First-principles data

1. AgBaPS4 (space group No. 82): HSE06 electronic permittivity 4.33, refractive index 2.08, birefringence 0.202, reflectance below the gap 0.123, electronic polarisability 24.7 Å³ per formula unit
2. C16H12Cl2CoN8 (space group No. 2): r2SCAN+rVV10 and HSE06 electronic permittivity 2.84, ionic permittivity 0.79, refractive index 1.69, birefringence 0.117, reflectance below the gap 0.065, electronic polarisability 39.0 Å³ per formula unit
3. Mn2O5P (space group No. 62): r2SCAN+U and HSE06 electronic permittivity 3.71, ionic permittivity 5.98, refractive index 1.93, birefringence 0.226, reflectance below the gap 0.100, electronic polarisability 10.7 Å³ per formula unit
4. BaCuF4 (space group No. 36): HSE06 electronic permittivity 2.44, refractive index 1.56, birefringence 0.043, reflectance below the gap 0.048, electronic polarisability 6.66 Å³ per formula unit
5. ZnSiN2 (space group I-42d): r2SCAN electronic permittivity 4.85, ionic permittivity 4.38, refractive index 2.20, birefringence 0.032, reflectance below the gap 0.141, electronic polarisability 5.49 Å³ per formula unit [lab value: ZnSiN2 (Pna21): refractive index 2.18 (film, at 676.4 nm, in the basal plane, TM guided mode, assumed to be n_y)]
6. MgMoO4 (space group C2/c): HSE06 electronic permittivity 3.68, refractive index 1.92, birefringence 0.164, reflectance below the gap 0.099, electronic polarisability 7.86 Å³ per formula unit [lab value: MgMoO4 (C2/m): refractive index 1.82 (powder, at 589 nm, least principal value, grain immersion in white light)]
7. Cr2MgO6 (space group No. 38): HSE06 electronic permittivity 3.28, refractive index 1.81, birefringence 0.463, reflectance below the gap 0.083, electronic polarisability 13.5 Å³ per formula unit
8. pyrite-type palladium(II) fluoride: r2SCAN and HSE06 electronic permittivity 3.54, ionic permittivity 2.87, refractive index 1.88, birefringence 0.000, reflectance below the gap 0.093, electronic polarisability 4.14 Å³ per formula unit